Calculated properties

| compound | space group | case | functional | remark | result | observed |
|---|---|---|---|---|---|---|
| Pb2Ag2Sr | P4/nmm | - | r2SCAN | - | atomic volume 27.6 Å3/atom | - |
| MgCd5Se3Te3 | Pm | - | WC | - | electron effective mass 0.07 mₑ | - |
| Mn3Pt2Fe3 | R-3m | at 4.5 GPa | HSE06 | not the ground state; doubtful: the run may have ended in a false, metastable or unconverged electronic or spin state | magnetic moment per atom 2.20 Bohr magnetons per atom | - |
| orthorhombic AgCNS | - | +1% uniaxial strain along [001] | PBEsol | - | direction-averaged hole mass mh (harmonic mean) 0.771 mₑ; strain-induced change in total energy 0.049 meV atom⁻¹; tension-positive uniaxial stress 0.151 GPa | - |
| CuAg3Se2 | Ibam | - | r2SCAN | - | electron effective mass 0.22 mₑ | - |
| gamma′-AlNi3 | Pm-3m | - | LDA+SOC | - | density of states within about 0.2 eV of the Fermi energy 1.099 states/eV per atom; largest single-site spin moment (m_max) 0.163 Bohr magnetons; largest orbital moment magnitude on any atom 0.012 Bohr magnetons | ordered moment 0.075 μB (cubic Cu3Au type (L1_2), for Ni, magnetisation) |
| NiBaTe2O8 | R-3 | spins 120° spiral | PBEsol | - | magnetic moment per atom 0.00 Bohr magnetons per atom | - |
| ZrSnS4 | Imm2 | - | rev-vdW-DF2 | - | ΔHf -1.11 eV atom⁻¹ | - |
| NbTaSr2O7 | Amm2 | - | r2SCAN | - | ΔHf -3.30 eV atom⁻¹ | - |
| PdAgPt4Ge2 | Cm | - | OFR2 | doubtful: it includes the strain energy of another functional's geometry | ΔHf -0.25 eV atom⁻¹ | - |
| ZrMoSi2C4 | P3m1 | - | LDA | doubtful: it includes the strain energy of another functional's geometry | ΔHf 0.22 eV atom⁻¹ | - |
| AuBiO2 | P63/mmc | - | N12-SX | - | calculated lowest direct band-gap energy E_dir 2.763 eV; median photon energy hν for optical transitions 6.610 eV | - |
| NaBrF2 | R-3m | - | PBEsol | - | total (electronic + ionic) dielectric constant 6.2 | - |
| PtSn3SSe7 | Cm | - | r²SCAN+SOC | doubtful: it includes the strain energy of another functional's geometry | ΔHf -0.43 eV atom⁻¹ | - |
| ordered Cd0.5Zn0.5Te | R3m | -3% biaxial strain in the (0001) plane | bond-order (force field) | - | lowest q = 0 optical phonon frequency ν_opt (minus sign if imaginary) 60.54 cm⁻¹ | - |
| PtPd6Ag | P4/mmm | - | PET-OMat-S (machine-learned potential) | - | ΔHf -0.02 eV atom⁻¹ | - |
| Ag2ZnSiSSe3 | Cm | +1.2% biaxial strain in the (001) plane | r2SCAN | - | longest Se–X distance (X = first-shell neighbor) 2.733 Å; relative change in the (001) interplanar spacing -1.188 % | - |
| NiCoSi2 | P21 | +2.4% biaxial strain in the (010) plane | PBEsol | doubtful: the average over energy may be far from the value at the Fermi level itself, and can even change the other way | density of states within about 0.2 eV of the Fermi energy 0.410 states/eV per atom | - |
| Mo2W2SeTe7 | P3m1 | +2% uniaxial strain along [1-100], other dimensions held | GW (G0W0@r²SCAN) | - | calculated lowest direct band-gap energy E_dir 0.758 eV | - |
| Mg2ScSbO6 | R3 | - | PBEsol | - | lowest q = 0 optical phonon frequency ν_opt (minus sign if imaginary) 215.9 cm⁻¹; direction-averaged optical dielectric constant 3.975; polarization-averaged long-wavelength refractive index 1.994; double refraction (ne − no) -0.014 | - |
| NbSn2SSe5 | P3m1 | at 3 GPa | LDA | - | density of states within about 0.2 eV of the Fermi energy 0.271 states/eV per atom | - |
| Fe3Pt2PdNi6 | Pmm2 | - | HSE06 | - | magnetic moment per atom 1.37 Bohr magnetons per atom | - |
| ZnNbVO6 | Cm | -2% uniaxial strain along [100] | r2SCAN | - | calculated lowest direct band-gap energy E_dir 2.604 eV | - |
| Ca2LaInS4 | P2/m | +2.4% biaxial strain in the (001) plane, other dimensions held | SCAN+rVV10 | - | strain-induced change in total energy 11.09 meV atom⁻¹; mean in-plane stress σ∥ (positive = tensile) 2.760 GPa | - |
| ScSbSTe2 | Cm | - | HSE06 | - | density of states within about 0.2 eV of the Fermi energy 0.077 states/eV per atom | - |
| Ta2P2SO | P-1 | - | PBEsol | - | calculated density 8.716 g/cm³; average nearest-neighbor distance 2.195 Å; lattice constant a 4.615 Å; lattice parameter b 5.866 Å; cell parameter along the c axis 6.915 Å; average nearest-neighbor distance at the 4-coordinate P site 2.504 Å | - |
| Ru2As2TeSe | P-1 | - | PET-OMat-S (machine-learned potential) | - | lowest q = 0 optical phonon frequency ν_opt (minus sign if imaginary) 90.80 cm⁻¹ | - |
| NdAlSi2 | P-3m1 | +2.4% biaxial strain in the (0001) plane, other dimensions held | PBEsol | doubtful | longest Nd–X distance (X = first-shell neighbor) 3.497 Å | - |
| PbSnSe2 | - | two-dimensional (2D) nanosheet | PBEsol | - | average nearest-neighbor distance 2.746 Å; z_max − z_min of the atomic positions 7.366 Å; lattice constant a 3.906 Å; average nearest-neighbor distance at the 4-coordinate Pb site 3.051 Å | - |
| Ni3Ru3Ge2Si2 | Cm | -0.5% biaxial strain in the (010) plane | HSE06 | - | density of states within about 0.2 eV of the Fermi energy 0.359 states/eV per atom; strain-induced change in total energy 0.507 meV atom⁻¹; mean in-plane stress σ∥ (positive = tensile) -1.098 GPa | - |
| Mn2ScCaGe2 | P-3m1 | spins 120° spiral | PBEsol | - | calculated VBM–CBM gap 0.00 eV | - |
| CsPbCO3H | P-6m2 | - | LDA | - | electron effective mass 0.10 mₑ | - |